Compound & Symmetry & System & Method & Remark & Highest zone-center phonon frequency [cm⁻¹] & experimental value \\
\hline
GaBAs2 & R3m & on the lattice of GaBP2 & PBEsol & without LO-TO splitting & 719 & - \\
AgIr6Ni & P-6m2 & - & MACE-MPA-0 (machine-learned potential) & without LO-TO splitting & 205 & - \\
zinc-blende InSb & - & - & PET-OMat-S (machine-learned potential) & without LO-TO splitting & 161 & highest zone-centre phonon 180 cm⁻¹ (zinc blende, Raman spectroscopy) \\
rock-salt SbSc & - & - & PBE & without LO-TO splitting & 208 & - \\
Ba2O6PbTi & Fm-3m & - & PBEsol & without LO-TO splitting & 721 & - \\
ordered HgTe0.25Se0.75 & P-43m & - & PBEsol+D3(BJ) & without LO-TO splitting & 174 & - \\
ordered Zr0.5Hf0.5O2 & P-4m2 & 9 GPa & PET-OMAD-S (machine-learned potential) & without LO-TO splitting & 681 & - \\
HfZrN2 & P4/mmm & +1.6% biaxial strain in the (001) plane, other dimensions held & PBE & without LO-TO splitting & 483 & - \\
wurtzite ClCu & P63mc & - & PBEsol & without LO-TO splitting & 274 & ClCu (F-43m): highest zone-centre phonon 166 cm⁻¹ (4.2 K, inelastic neutron scattering) \\
BaGa2HfO6 & I-42m & - & SevenNet-0 (machine-learned potential) & without LO-TO splitting & 654 & - \\
YAlO3 & I4/mcm & - & PBEsol & without LO-TO splitting & 790 & - \\
O3SiZr2 & P-6m2 & - & MACE-MPA-0 (machine-learned potential) & doubtful: it relaxed to a cell whose proportions differ from the given one's by over 8%; without LO-TO splitting & 460 & - \\